Task: estimate the r2SCAN meta-GGA result for copper hafnium sulfide (Cu2HfS3) (space group No. 11) (remark: doubtful).
Answer: electron band mass 0.99 m0

Q: What does DFT (PBEsol) give for a copper dopant on a nickel site (CuNi) in ytterbium nickel antimonide (YbNiSb) (space group No. 216) (1 in 8)?
A: The lattice constant a is 6.273 Å, the average nearest-neighbor distance at the 8-coordinate dopant site is 2.746 Å and the relative change in volume per atom is 0.556 %.

Task: estimate the r2SCAN meta-GGA result for a chromium dopant on a zinc site (CrZn) in wurtzite zinc(II) sulfide (space group No. 186) (1 in 18).
Answer: lattice constant a 3.806 Å, unit-cell edge length c 6.275 Å, average nearest-neighbor distance at the 4-coordinate dopant site 2.387 Å and relative change in volume per atom 0.476 %

Q: What does r2SCAN meta-GGA give for intermetallic Co2Pt2NiAl (space group No. 99)?
A: The formation enthalpy is -0.25 eV/atom.

Q: What does HSE06 hybrid DFT give for a neutral Rh vacancy (site 3 of 3) in Rh4Sn5 (space group Fmmm) (36-atom cell, Rh-rich) (remark: doubtful: it includes the strain energy of another functional's geometry)?
A: The formation enthalpy is 1.76 eV.

Task: estimate the MS2 result for Fr2ThI6 (space group P-3m1) (remark: doubtful).
Answer: hole effective mass m_h* harmonically averaged over directions 1.306 m0

Q: What does PBEsol+D3(BJ) give for Cl substituting for O in a sheet of TeO3 (1 in 24) (remark: doubtful)?
A: The WF is 6.49 eV.

Task: estimate the r2SCAN meta-GGA result for a neutral Rh-on-Li antisite in layered LiRhO2 (space group R-3m) (28-atom cell, from the pure elements).
Answer: formation enthalpy 5.80 eV

Task: estimate the r2SCAN+D3(BJ) result for a ruthenium dopant on a copper site (RuCu) in CuC2N3 (copper(I) dicyanamide) (space group No. 63) (1 in 6).
Answer: lattice constant a 3.331 Å, cell length b 5.743 Å, unit-cell edge length c 15.74 Å, average nearest-neighbor distance at the 2-coordinate dopant site 1.971 Å and relative change in volume per atom -1.047 %

Q: What does vdW-DF-C09 give for intermetallic LaNiAu2 (space group No. 63)?
A: The density of states within about 0.2 eV of the Fermi energy is 0.540 states/eV per atom.

Task: estimate the r2SCAN meta-GGA result for the (110) surface of TiNb2Ru3 (space group P4/mmm) (4.3 Å film).
Answer: ⟨d_NN⟩ 2.585 Å, slab thickness between the outermost nuclei 2.243 Å and minimum nearest-neighbour distance 2.574 Å

Task: estimate the r2SCAN meta-GGA result for Ga3AlAs3Sb (space group No. 160).
Answer: lattice constant a 4.097 Å and unit-cell edge length c 80.28 Å

Q: What does r2SCAN+rVV10 give for IrIn2BiO8 (space group Cmmm) (remark: not the ground state)?
A: The largest atomic spin magnetic moment is 0.934 Bohr magnetons.

Task: estimate the DFT (PBEsol) result for Al substituting for Fe in FeAuZn (space group P4/nmm) (1 in 8).
Answer: substitutional energy -0.60 eV

Q: What does HSE12s give for Bi2Te2Se (010) (space group No. 11) (4.3 Å film) (remark: doubtful: it includes the strain energy of another functional's geometry)?
A: The surface energy σ is 0.14 J/m².

Task: estimate the DFT (PBEsol) result for a (110) film of TiRu (about 9 Å thick).
Answer: calculated energy gap 0.00 eV

Task: estimate the DFT (PBEsol) result for a neutral vacancy on the zirconium sublattice (VZr) (site 3 of 3) in Zr3Nb3C2N4 (space group No. 99) (48-atom cell).
Answer: density of states within about 0.4 eV of the Fermi energy 0.324 states/eV per atom

Task: estimate the RS-DDH result for monoclinic strontium metaniobate.
Answer: calculated largest E_g near the Fermi energy 4.911 eV and calculated occupied-unoccupied gap 4.911 eV
As measured, it has a band gap of 4.18 eV (powder, UV-vis diffuse reflectance absorption edge).

Task: estimate the r2SCAN meta-GGA result for the (100) surface of MoCoNi2Si5 (space group I-4m2) (3.8 Å film).
Answer: calculated energy gap 0.00 eV

Task: estimate the r2SCAN meta-GGA result for the (100) surface of BaPtGa (space group P4/nmm) (4.6 Å film).
Answer: ⟨d_NN⟩ 2.700 Å, slab thickness between the outermost nuclei 3.261 Å and minimum nearest-neighbour distance 2.498 Å

Task: estimate the HSE06 hybrid DFT result for a tin dopant on an antimony site (SnSb) (3-fold site) in radium magnesium antimonide (Ra3Mg2Sb4) (space group No. 12) (1 in 16).
Answer: calculated occupied-unoccupied gap 0.000 eV

Task: estimate the B1WC result for In3Al2NP4 (space group No. 8).
Answer: calculated largest E_g near the Fermi energy 0.475 eV and calculated occupied-unoccupied gap 0.475 eV

Task: estimate the r2SCAN meta-GGA result for a (11-20)-oriented surface of tungsten ruthenium boride (WRuB4) (space group No. 187) (5.8 Å film).
Answer: density of states within about 0.2 eV of the Fermi energy 0.402 states/eV per atom

Q: What does r2SCAN meta-GGA give for a tin dopant on an antimony site (SnSb) in hafnium gallium antimonide (Hf5GaSb3) (space group No. 193) (1 in 12)?
A: The lattice constant a is 8.582 Å, the unit-cell edge length c is 5.765 Å, the average nearest-neighbor distance at the 13-coordinate dopant site is 3.171 Å and the relative change in volume per atom is 0.078 %.